[PBE] HgCdSeTe (space group R3m, rhombohedral), (112̄0)-oriented surface, 6.8 Å film: nearest-neighbor distance averaged over all atoms = 2.699 Å, slab thickness d between the centres of the outermost atoms = 5.126 Å, closest atom–atom distance = 2.630 Å
[MACE-MPA-0 (machine-learned potential)] W₃MoSi₈ (space group P2/m, monoclinic), niobium dopant on a tungsten site (Nb_W) (site 1 of 2), 1 in 6: substitution energy = -0.3 eV
[rSCAN] TiNiSi₂, slab cut parallel to the (100) plane, about 8 Å thick (on the ordered crystal's own axes): electronic DOS in a window of about ±0.2 eV centered on the Fermi energy = 0.425 states/eV per atom
[r²SCAN+D3(BJ)-ATM] SnGe3 (space group P-3m1), In substituting for Ge (site 2 of 3), 1 in 24 (remark: doubtful: it includes the strain energy of another functional's geometry): substitution energy = 0.6 eV
[r2SCAN] HfZrS₄ (space group P3̄m1, trigonal), iodine dopant on a sulfur site (I_S) (site 3 of 4), 1 in 24 (remark: doubtful: the moment doesn't fit the electron count, so bands are partly filled on this k-mesh): net spin magnetic moment per cell = 0.625 Bohr magnetons, maximum site-projected spin moment = 0.091 Bohr magnetons
[vdW-DF-cx] rock salt NaBr: electron effective mass m* = 0.33 mₑ
[LDA] Ga₃AlN₂P₂ (space group P3m1, trigonal), neutral vacant gallium site (Va_Ga) (site 1 of 3), 32-atom cell, from the pure elements (remark: doubtful: it includes the strain energy of another functional's geometry): defect formation enthalpy ΔHf = 1.7 eV
[PBEsol] WC-type VC: V/N = 9 Å^3/atom; vs expt.: VC (Fm-3m): volume 9.14 Å³/atom (diffraction)
[HSE06@PBE] LaYAl₂O₆ (space group P4/mmm, tetragonal): calculated band gap Eg = 4.9 eV
[PBEsol] WSiC2 (space group P63mc): heat of formation = 0.3 eV per atom
[PBEsol] 2H-AgAlO₂, mercury dopant on an aluminum site (Hg_Al), under +1% of biaxial strain in the (0001) plane, 25% Hg: a-axis lattice constant = 2.911 Å, cell parameter along the c axis = 12.64 Å, ⟨d⟩ from the doped site to its 6 NNs = 2.282 Å, change in cell volume per atom = 4.061 %
[AM05] CrF₃ (space group R3̄c, rhombohedral), (101̄0)-oriented surface, 7.1 Å film: magnetization M = 0.8 μB per atom
[r2SCAN] SnSiGe₂ (space group P3m1, trigonal), phosphorus dopant on a germanium site (P_Ge) (site 5 of 6), 16.7% P: calculated occupied-unoccupied gap = 0.000 eV
[r2SCAN] HfZrN₂ (space group P1̄, triclinic), chlorine dopant on a nitrogen site (Cl_N) (next to 4 Hf and 2 Zr), 1 in 16 (remark: doubtful: it includes the strain energy of another functional's geometry): substitution energy = 4.5 eV
[r2SCAN] MgCdHgO₃ (space group Cm, monoclinic) (remark: doubtful: the gap is so narrow that the bands may be inverted): orientationally averaged effective hole mass (harmonic average) = 0.317 mₑ
[r2SCAN] TaW (space group Cmmm), (100) surface, 8.0 Å film: electronic DOS in a window of about ±0.2 eV centered on the Fermi energy = 0.991 states/eV per atom